According to r2SCAN, for the best-conducting or the mean polarisation, Cs2Au2Cd (space group Immm) (remark: above a zero of ε1 at 2.86 eV that is too damped to count) has a ħω_p of the lowest plasmon (most conductive polarisation or polarisation average) of 6.98 eV.

According to linear response in r2SCAN, AlB2-type niobium diboride has an electron-phonon coupling constant of 0.81. Measurements on it find an electron–phonon coupling constant of 0.36 (polycrystal, by McMillan's formula, McMillan formula from calorimetric Tc and Debye temperature).

According to DFT (r2SCAN), Hf2S (dihafnium sulfide) (space group #194) has a density ρ of 11.11 g/cm³, an energy above the lowest-energy combination of other phases of -44 meV per atom, an E_coh per atom of 6.40 eV per atom and a DOS at the Fermi level of 0.37 per eV per atom. When it is measured, the density is 11 g/cm³ (x-ray).

At the r2SCANh level, InTaO3 (space group R3m) shows a mean atomic volume of 13 Å³/atom.

According to DFT (r2SCAN), Co2Ni3Ag7Al4Ge2 (space group #123) has an E_f of -0.2 eV per atom.

According to r2SCAN+rVV10, from the Fermi surface, BiPd3Te2 (space group #194) has an average Drude plasma frequency of 5.07 eV.

According to r2SCAN+DMFT at 600 K, paramagnetic, with an assumed rate for phonons, KBa2CrNbReO9 (space group #194) has a DMFT-calculated specific electrical resistance at 600 K of 1056 μΩ·cm and a S (DMFT, 600 K) of -34 μV/K.

At the r2SCAN+rVV10 level, the (111) surface of NF3 (space group I-43d) shows a specific surface energy of 0.1 J/m^2.

At the DFT (r2SCAN) level, Cu2In3Sn (space group #42) shows a density ρ of 8.29 g/cm³, an energy above the lowest-energy combination of other phases of 69 meV per atom, an E_coh per atom of 3.03 eV per atom and a DOS at the Fermi level of 0.29 per eV per atom.

At the hybrid DFT (HSE06) level, BaPbHf2(BO3)4 (space group R-3c) shows a computed Eg of 5.7 eV.

At the DFT (r2SCAN) level, VB3 (space group #12) shows a mean atomic volume of 8 Å³/atom.

At the DFT (r2SCAN) level, Y2Sc2Te2Se3S2 (01-1) (space group #2) shows a specific surface energy of 0.3 J/m^2.

According to r2SCAN+rVV10, AgAuAs2Te2 (space group #4) (remark: without spin-orbit coupling) has a computed Eg of 0.0 eV.

According to DFT (r2SCAN), the (010) surface of BaSrPbSi3O9 (space group P-1) has a specific surface energy of 0.2 J/m^2.

At the Boltzmann equation in PET-MAD, on a structure that the potential relaxed and DFT didn't level, TiSnO3 (space group #99) (temperature: 300) shows a mean ratio of phonon linewidth to phonon frequency at 300 K from the Boltzmann equation with MLIP force constants of 10.30 %.

At the hybrid DFT (HSE06) level, Gd3Au5O12 (space group #2) (remark: the magnetic order is undecided) shows a largest local moment of 6.88 μ_B, a saturation magnetization of 0.00 T and a lowest energy among non-FM spin configurations, referenced to FM of -1 meV per magnetic atom.